DFT results

Calculations on Ir substituting for Al in ZnAl2O4 spinel [Fd-3m] (1 in 8) with DFT-r2SCAN yield a computed largest energy gap near the Fermi level of 2.569 eV and a computed gap between the highest occupied and lowest unoccupied levels of 2.569 eV. Calculations on BaHOCl [Pnma, #62] with DFT-HSE06 yield a computed direct gap E_g,dir of 6.670 eV. With r2SCAN+rVV10, we obtain for a substitutional manganese impurity at the nickel site in L12 InNi3 (Mn doping level: 8.33%) a mean density of states in a window of roughly ±0.4 eV centred on E_F of 0.693 states/eV per atom, a spin polarisation near the Fermi level of -39.61 %, a total spin magnetic moment of the cell of 6.733 μB and a largest atomic spin magnetic moment of 3.808 μB. With DFT (LDA), we obtain for neutral interstitial oxygen in VCr3 intermetallic [P4/mmm, #123] (32-atom simulation cell) a mean density of states in a window of roughly ±0.4 eV centred on E_F of 0.688 states/eV per atom. With r2SCAN+rVV10, we obtain for RhBaSbO6 [P312, #149] (remark: doubtful: it includes the strain energy of another functional's geometry) a heat of formation of -1.8 eV/atom. With DFT-HSE06, we obtain for a (010)-oriented surface of cesium vanadium chloride (CsVCl6) [C2/m, #12] (film thickness 10.3 Å) a surface energy per unit area of 0.0 J/m². With GAM, we obtain for a substitutional hafnium impurity at the plutonium site in plutonium hydride (PuH3) [P6_3/mmc, #194] (substituted fraction x = 1/6) a ΔE_sub of -0.2 eV. Calculations on F substituting for N (6-fold site) in W2N3 [P63/mmc] (4.17% F) with HSE06+D3(BJ) yield a mean density of states in a window of roughly ±0.4 eV centred on E_F of 0.235 states/eV per atom. Calculations on MoRh2Zn intermetallic [P4/mmm, #123] with DFT-PBEsol yield a minimum optical phonon frequency ω_min at the Γ point (imaginary modes negative) of 139.9 cm-1. Calculations on a substitutional barium impurity at the cesium site in cesium hydride (CsH) [P-6m2, #187] (substituted fraction x = 1/18) with DFT-PBEsol (remark: doubtful: the moment doesn't fit the electron count, so bands are partly filled on this k-mesh) yield a total spin magnetic moment of the cell of 0.501 μB and a largest atomic spin magnetic moment of 0.016 μB. With DFT-r2SCAN, we obtain for a (100)-oriented surface of FeNi5Ga2 intermetallic [I4/mmm, #139] (film thickness 3.7 Å) a work function of 4.5 eV. With evGW0@PBEsol, we obtain for a substitutional calcium impurity at the magnesium site in magnesium zinc oxide (MgZn2O3) [C222_1, #20] (substituted fraction x = 1/8) a computed largest energy gap near the Fermi level of 3.190 eV and a computed gap between the highest occupied and lowest unoccupied levels of 3.190 eV. In the lab, MgZn2O3 (alloy, P63mc) shows a band gap of 3.99 eV (film, optical transmission). With DFT-PBEsol, we obtain for a substitutional niobium impurity at the cadmium site in stannite SnCdCu2S4 (substituted fraction x = 1/4) a 589 nm reflectivity of 29.39 %, a refractive index at 589 nm of 2.809, a k (589 nm) of 1.185, a refractive index at 193 nm of 1.972 and a k (193 nm) of 1.861. Calculations on Zr substituting for La in LaTiPO [P4/nmm] (1 in 8) with MS-PBEl (remark: doubtful: it includes the strain energy of another functional's geometry) yield a ΔE_sub of 1.3 eV. With SevenNet-l3i5+D3(BJ) (machine-learned potential), we obtain for scandium selenide (Sc2Se3) [R-3c, #167] a mean atomic volume of 24 Å³ per atom. With optB88-vdW, we obtain for the (100) surface of PdTi2Ge2 [P4/mbm] (6.4 Å film) a mean density of states in a window of roughly ±0.2 eV centred on E_F of 0.912 states/eV per atom. With r2SCAN+D3(BJ), we obtain for a neutral Sb vacancy in GaGe2Sb [I-42d] (32-atom cell) a mean density of states in a window of roughly ±0.4 eV centred on E_F of 0.184 states/eV per atom. With HSE06@PBE, we obtain for a (010)-oriented surface of indium oxide (In2O3) [Pbcn, #60] (film thickness 5.5 Å) a computed band gap of 2.0 eV. In the lab, bulk In2O3 (cubic, Ia-3) shows a band gap of 2.8 eV. Calculations on a neutral missing aluminum atom in Sr2PtAl intermetallic [R3m, #160] (28-atom simulation cell) with HISS yield a mean density of states in a window of roughly ±0.4 eV centred on E_F of 0.603 states/eV per atom. With DFT-r2SCAN, we obtain for Ga substituting for Zn in CaAu2AgZn2 [P-3m1] (1 in 12) a mean density of states in a window of roughly ±0.4 eV centred on E_F of 0.346 states/eV per atom. With vdW-DF-cx, we obtain for the (110) surface of Y3Zn2Al3 [Cmcm] (8.1 Å film) a work function of 2.7 eV. Calculations on Ag4Pt5 intermetallic [I4/mmm, #139] with r2SCAN+rVV10 yield a mean density of states in a window of roughly ±0.4 eV centred on E_F of 0.825 states/eV per atom. Calculations on a substitutional germanium impurity at the phosphorus site (site 1 of 2) in NaP2SbS6 [P2_1, #4] (substituted fraction x = 1/8) with MACE-MPA-0 (machine-learned potential) yield a ΔE_sub of 0.4 eV. Calculations on a neutral In vacancy in Zr6InAl [Pm-3] (32-atom cell, from the pure elements) with DFT-PBEsol yield an energy of formation of 3.6 eV. With DFT-PBEsol, we obtain for a substitutional palladium impurity at the nickel site in Pt3NiCuAl3 intermetallic [R3, #146] (substituted fraction x = 1/4) a mean density of states in a window of roughly ±0.4 eV centred on E_F of 0.413 states/eV per atom. Calculations on a neutral missing barium atom in barium lanthanum telluride (BaLaTe2) [R3m, #160] (28-atom simulation cell) with HISS yield a mean density of states in a window of roughly ±0.4 eV centred on E_F of 0.432 states/eV per atom. With DFT-PBEsol, we obtain for a Fr3OI(10-10) slab [P6_3/mmc, #194] (film thickness 7.0 Å) a surface energy per unit area of 0.1 J/m². Calculations on Ca2ScOsO6 [P21/c] with N12 (remark: not the ground state) yield a largest atomic spin magnetic moment of 1.923 μB. With TASK, we obtain for an ultrathin sheet of TaS2H [R3m, #160] (thickness of 2 layers) a conduction band minimum below the vacuum level of 3.8 eV. With OFR2, we obtain for AuCu4 intermetallic [I4/mmm, #139] (remark: doubtful: it includes the strain energy of another functional's geometry) a heat of formation of 0.0 eV/atom. With DFT (LDA), we obtain for rubidium manganese phosphide (RbMnP) [P4/nmm, #129] a computed band gap of 0.0 eV. With PET-OMat-S (machine-learned potential), we obtain for zirconium zinc nitride (Zr2ZnN) [R-3m, #166] a minimum optical phonon frequency ω_min at the Γ point (imaginary modes negative) of 118.2 cm-1.